filled skutterudite PrOs4P12: calculated and measured properties

Band gap: experiment: 0 eV (filled skutterudite, a metal, no gap) | calculated: DFT-PBEsol 0.00 eV
Lattice constant a: experiment: 8.071 Å (X-ray diffraction); 8.081 Å (skutterudite) | calculated: DFT-PBEsol 8.053 Å